C4Cl4S3 [P-1] was studied in r²SCAN+rVV10, where its volume per atom equals 20 Å3/atom. As measured, it has a volume of 21.18 Å³/atom (180 K, diffraction).
Within PET-OMAD-S (machine-learned potential), CuAlSiTe4 [I-4] (-2% isotropic strain within the (001) plane) is found to have a strain energy per atom of 2.868 meV atom⁻¹ and an average of the two in-plane principal stresses (tension taken as positive) of -0.820 GPa.
Within PET-MAD-S 1.6 (machine-learned potential), SbSe2 [C2/m] (relaxed from C2/m) (remark: doubtful: it includes the strain energy of another functional's geometry) is found to have a formation energy of -0.2 eV per atom.
Within r²SCAN-L, NbP6O12 [R-3] (+1.2% isotropic strain within the (0001) plane) is found to have a density of states within about 0.4 eV of the Fermi energy of 0.283 states/eV per atom.